DFT results

Q: What does PET-OMat-S+D3(BJ) (machine-learned potential) give for In3GaAl6As6Sb4 (C2, #5)?
A: The volume is 27.0 Å³ per atom.

Task: estimate the HISS result for the (101) surface of Ti5AlPb2 (I4/mcm) (6.9 Å film) (remark: doubtful: it includes the strain energy of another functional's geometry).
Answer: surface energy 1.65 J/m²

Q: What does LDA+U give for FePb2C6N6 (P-3, #147) (remark: doubtful: it relaxed to a cell whose proportions differ from the given one's by over 8%)?
A: The calculated smallest direct gap is 3.766 eV.

Task: estimate the hybrid DFT (HSE06) result for W3MoS5Te3 (Pm).
Answer: calculated widest gap near the Fermi level 0.230 eV and calculated gap between filled and empty levels 0.230 eV

Q: What does MGGAC give for AgGaS2(100) surface (Pmn21, #31) (d_slab = 5.8 Å)?
A: The electron affinity is 3.97 eV.

Task: estimate the RS-DDH result for a neutral O-site vacancy (VO) in AuOCl (R-3, #148) (periodic cell with 36 atoms).
Answer: calculated widest gap near the Fermi level 1.853 eV and calculated gap between filled and empty levels 1.853 eV

Q: What does DFT (r2SCAN) give for a neutral Y vacancy (next to 2 Pt and 2 Se) in Y7Pt2Se2 (Imm2) (33-atom cell)?
A: The density of states within about 0.4 eV of the Fermi level is 0.763 states/eV per atom.

Q: What does sX-LDA give for epsilon-In2S3(10-10) surface (d_slab = 5.7 Å) (remark: doubtful: it includes the strain energy of another functional's geometry)?
A: The surface energy is 0.46 J/m².

Q: What does DFT (r2SCAN) give for the (001) surface of Al2GeO5 (Cmcm) (14.2 Å film)?
A: The electron affinity is 4.36 eV.

Task: estimate the PET-OMat-S (machine-learned potential) result for neutral antisite In on the P sublattice (InP) (next to 4 Al) in InAl5P6 (C222, #21) (24-atom supercell, elemental reference states).
Answer: formation energy 3.84 eV

Q: What does DFT (r2SCAN) give for CsKOs2F12 (R-3m, #166)?
A: The calculated band gap is 2.06 eV.

Q: What does MACE-MPA-0 (machine-learned potential) give for a Pb substitutional on Pt (PbPt) in PtIn2 (Fm-3m, #225) (site fraction 1/8)?
A: The substitution energy is 2.10 eV.

Q: What does PET-OMat-S (machine-learned potential) give for ZrTiCoPd (P4mm)?
A: The lowest optical phonon at the zone centre (negative if imaginary) is 94.58 cm⁻¹.

Task: estimate the DFT (r2SCAN) result for WAl3 (Fmmm, #69).
Answer: lattice constant a 5.390 Å, lattice constant b 5.388 Å, lattice constant c 8.223 Å, density 7.364 g/cm³, mean distance to the nearest neighbour 2.694 Å and mean distance from W to its 12 nearest neighbours 2.767 Å

Task: estimate the rev-vdW-DF2 result for a 2D sheet of SnPtSSe3 (Cm, #8) (layer count 2) (remark: doubtful).
Answer: ionization potential 5.85 eV

Task: estimate the GAM result for ZrIrP(100) surface (Pnma, #62) (d_slab = 13.0 Å).
Answer: work function 4.36 eV

Task: estimate the DFT-PBEsol result for the (11-20) surface of V4GaGeC2 (P-6m2) (7.3 Å film).
Answer: density of states within about 0.2 eV of the Fermi level 0.826 states/eV per atom

Task: estimate the hybrid DFT (HSE06) result for HfPt2O6(11-20) surface (P-31m, #162) (d_slab = 10.4 Å).
Answer: ionization potential 7.38 eV

Q: What does TM give for a Co substitutional on Pd (CoPd) in SrPd4In (F-43m, #216) (site fraction 1/16)?
A: The density of states within about 0.4 eV of the Fermi level is 0.487 states/eV per atom, the spin polarisation near the Fermi level is -13.20 %, the net spin moment of the cell is 2.328 μB and the largest spin moment on one atom is 1.875 μB.

Task: estimate the HSE12s result for a Li substitutional on Zn (LiZn) in B2 YbZn (Pm-3m, #221) (site fraction 1/16) (remark: doubtful).
Answer: density of states within about 0.4 eV of the Fermi level 0.507 states/eV per atom

Task: estimate the DFT-PBEsol result for Ti3CuAl2 (P2/m).
Answer: lowest optical phonon at the zone centre (negative if imaginary) 105.0 cm⁻¹

Q: What does DFT (r2SCAN) give for Au3Sn2(010) surface (Fdd2, #43) (d_slab = 7.0 Å)?
A: The work function is 4.47 eV.

Task: estimate the SCAN result for a neutral Si-on-Mg antisite in Mg3RhAl3Si2 (P31m) (54-atom cell).
Answer: density of states within about 0.4 eV of the Fermi level 0.316 states/eV per atom

Task: estimate the DFT (r2SCAN) result for a Ge substitutional on Se (GeSe) in Ag3NO3Se (R3c, #161) (site fraction 1/4).
Answer: lattice constant a 8.483 Å, lattice constant c 11.16 Å, mean distance from the doped site to its 4 nearest neighbours 1.784 Å and change in volume per atom -2.904 %

Task: estimate the hybrid DFT (HSE06) result for AgCl(11-20) surface (R3m, #160) (d_slab = 8.4 Å).
Answer: calculated band gap 3.07 eV
In the lab, bulk AgCl (Fm-3m) shows a band gap of 3.0 eV.

Task: estimate the DFT-PBEsol result for the (100) surface of AgCu7 (I4/mmm) (3.7 Å film) (remark: doubtful).
Answer: density of states within about 0.2 eV of the Fermi level 0.205 states/eV per atom

Task: estimate the DFT-PBEsol result for MgCu2SnSe4 (Pmn21, #31) (remark: without LO-TO splitting).
Answer: highest zone-center phonon frequency 286 cm⁻¹

Q: What does WC give for U3WN8 (Pm-3m) (remark: doubtful: it includes the strain energy of another functional's geometry)?
A: The energy of mixing from UN2 and WN2 in the Fm-3m structure is 65.54 meV/atom.

Task: estimate the DFT (r2SCAN) result for a neutral La vacancy in La2CuZnSi2 (P-6m2) (24-atom cell).
Answer: mean outward shift of the defect site's first shell of neighbours 0.009 Å and largest shift of a host atom 0.117 Å

Q: What does hybrid DFT (HSE06) give for Nb2RuCo3(10-10) surface (P63/mmc, #194) (d_slab = 4.1 Å)?
A: The density of states within about 0.2 eV of the Fermi level is 0.457 states/eV per atom, the spin polarisation near the Fermi level is 31.08 % and the largest spin moment on one atom is 2.123 μB.

Task: estimate the HISS result for ScCoC2(100) surface (P4/nmm, #129) (d_slab = 8.3 Å).
Answer: work function 3.53 eV

Q: What does HISS give for Sn3Ge4C(11-20) surface (P3m1, #156) (d_slab = 10.1 Å)?
A: The work function is 4.77 eV.